Computed values

DFT-r2SCAN gives Zr8Cu2GaPd in P422 a ΔE_f of -0.3 eV atom⁻¹.

As measured, RhGa (Pm-3m) has a formation enthalpy of -146 kJ/mol (give or take 0.024, by direct synthesis calorimetry). optPBE-vdW predicts that RhGa in P213 has a ΔE_f of -0.6 eV atom⁻¹.

DFT-PBEsol predicts that SnSiFe₆Ge₄ in P6/mmm, No. 191 has a ΔE_f of -0.2 eV atom⁻¹.

DFT-PBEsol gives Ca2Hg6S5Se3 in P3m1 a ΔE_f of -0.6 eV atom⁻¹.